We ran r²SCAN on CoVWN$_4$ (#20) (remark: the magnetic order is undecided) and found that its net moment is 0.29 μB per atom.
When Li$_{11}$Ni$_{13}$O$_{32}$ (#155) is calculated with r²SCAN, the bulk modulus is 128 GPa.
We ran GGA-PBEsol on Fe$_2$AsP (011) (#11) and found that its surface energy is 1.65 J/m².
We ran r2SCAN+U on CaLaNiFeO$_6$ (#7) and found that its density is 5.82 g/cm³, its energy above competing phases is -1 meV/atom and its states at Fermi level is 0.04 per eV per atom.
When β-germanium(IV) sulfide (#14) (non-spin-polarized) is calculated with r2SCAN+rVV10, the density is 2.93 g/cm³ and the cohesive energy is 3.80 eV/atom. In experiments on GeS2 (phase not stated), the cohesive energy is 3.63 eV per atom (heats of formation). In experiments on GeS2 (α (high-temperature form), P21/c), the density is 2.935 g/cm³.
We ran r²SCAN on FeNbO$_4$ (iron orthoniobate) (#12) and found that its net moment is 0.00 μB per atom.
When PNF$_2$ (#36) is calculated with AFQMC on cohesion (against r2SCAN+rVV10), the correction by AFQMC to the cohesive energy is -0.11 eV per atom.
We ran r²SCAN on Ba$_5$P$_2$F$_4$ (#156) and found that its volume is 26.7 Å³ per atom.
We ran r2SCAN+rVV10 on MgAuInSe2 (P3m1) and found that its energy of formation is -0.64 eV per atom.
We ran r²SCAN on La3B2 (P4/mbm) (no spin) and found that its density is 6.00 g/cm³, its cohesive energy is 5.13 eV/atom and its states at Fermi level is 0.70 per eV per atom.
We ran r²SCAN on Ag$_2$CrCO$_2$F$_6$ (001) (#2) and found that its ionization potential is 6.94 eV.
We ran r2SCAN+rVV10 on SiSb$_4$ (#166) and found that its volume is 26.3 Å³ per atom.
We ran evGW0 from r2SCAN on GeO$_2$ (germania) (#62) and found that its least direct gap by evGW0 is 5.23 eV. Measurements on GeO2 (rutile, P42/mnm) find a band gap of 4.68 eV (10 K, optical absorption).
When SrSc$_3$As$_3$ (#129) is calculated with r²SCAN, the energy of formation is -1.35 eV per atom.
When CuCoF$_3$ (#14) is calculated with r2SCAN+U, the volume is 11.6 Å³ per atom.
We ran r²SCAN on Li$_4$SbN$_3$ (001) (#73) and found that its surface energy is 1.14 J/m².